Computed values

Au2AgIn [P4/mmm]
functional: LDA
formation energy per atom: -0.14 eV atom⁻¹

B3AlP2Sb2 [P3m1, No. 156]
functional: MACE-MPA-0 (machine-learned potential)
remark: doubtful: it relaxed to a cell whose proportions differ from the given one's by over 8%
formation energy per atom: 0.14 eV atom⁻¹

Mg3MnSe2Te2 [R3m, No. 160]
functional: PBEsol
remark: not the ground state
formation energy per atom: -0.76 eV atom⁻¹

TiVMoCo [F-43m]
functional: MACE-MPA-0 (machine-learned potential)
formation energy per atom: -0.19 eV atom⁻¹

Ba3CaTe4 [P4/mmm]
functional: LDA
formation energy per atom: -1.73 eV atom⁻¹

MgAg2GeS4 [I-4]
functional: PBEsol
formation energy per atom: -0.55 eV atom⁻¹

W5TaAl2 [P-4m2, No. 115]
functional: PET-OMAD-S (machine-learned potential)
formation energy per atom: -0.06 eV atom⁻¹

Pb2SnNbO6 [R3m, No. 160]
functional: r²SCAN
formation energy per atom: -1.84 eV atom⁻¹

SrAg2GaS4 [I-42m]
functional: MACE-MPA-0 (machine-learned potential)
formation energy per atom: -0.79 eV atom⁻¹

Li2BeSnS4 [I-4]
functional: PBEsol
formation energy per atom: -0.98 eV atom⁻¹

MgSn2 [R32, No. 155]
functional: PBEsol
formation energy per atom: -0.08 eV atom⁻¹

Cs2RhF5 [P4/mmm, No. 123]
functional: PBEsol
formation energy per atom: -2.23 eV atom⁻¹

As2O2Se [I4/mmm, No. 139]
functional: optB88-vdW
formation energy per atom: -0.58 eV atom⁻¹

PbSn4SeTe4 [I4mm]
functional: r2SCAN+rVV10
formation energy per atom: -0.34 eV atom⁻¹

ScTiCo4Al2 [P4/mmm, No. 123]
functional: r²SCAN
formation energy per atom: -0.52 eV atom⁻¹

MgCd4S2Se3 [Imm2, No. 44]
functional: PET-OMat-S (machine-learned potential)
formation energy per atom: -0.77 eV atom⁻¹

Nb2AlC [R3m, No. 160]
functional: WC
remark: doubtful: it includes the strain energy of another functional's geometry
formation energy per atom: -0.59 eV atom⁻¹

Rb2AuF5 [P4/mmm, No. 123]
functional: PBEsol
formation energy per atom: -1.91 eV atom⁻¹

BaAuGe [P-6m2]
functional: r²SCAN
formation energy per atom: -0.72 eV atom⁻¹

Pb2SnS2Se [P3m1, No. 156]
functional: HSE06
formation energy per atom: -0.49 eV atom⁻¹

LuAP [R32, No. 155]
functional: PBEsol
formation energy per atom: -3.19 eV atom⁻¹

BaLaPd2Ga2 [P-3m1, No. 164]
functional: r²SCAN
formation energy per atom: -0.75 eV atom⁻¹

Sc5InAlN7 [R3m, No. 160]
functional: HSE06
remark: doubtful: it includes the strain energy of another functional's geometry
formation energy per atom: -1.59 eV atom⁻¹

Pb2Zn3Se3Te2 [R3m]
functional: r²SCAN
formation energy per atom: -0.53 eV atom⁻¹

ZnSc2SeTe3 [P1, No. 1]
functional: r²SCAN
formation energy per atom: -1.07 eV atom⁻¹

Cs2Zn2SnTe4 [C2/m, No. 12]
functional: HSE06
formation energy per atom: -0.76 eV atom⁻¹

SrLa3Zn2 [P4/mmm, No. 123]
functional: r²SCAN
formation energy per atom: -0.18 eV atom⁻¹

BaSrSn [F-43m, No. 216]
functional: PBEsol
formation energy per atom: -0.59 eV atom⁻¹

Rb2AgIrCl6 [P-3m1, No. 164]
functional: PBEsol
formation energy per atom: -1.15 eV atom⁻¹

BaGeF6 [R-3]
functional: PET-MAD-S 1.6 (machine-learned potential)
formation energy per atom: -3.34 eV atom⁻¹

ordered Na0.5Li0.5O [P-6m2, No. 187]
functional: PBEsol
formation energy per atom: -1.05 eV atom⁻¹

B11 TiAg [P4/nmm, No. 129]
functional: PBEsol
formation energy per atom: -0.08 eV atom⁻¹
measured: formation enthalpy -3.199 kJ/mol (powder, direct synthesis calorimetry)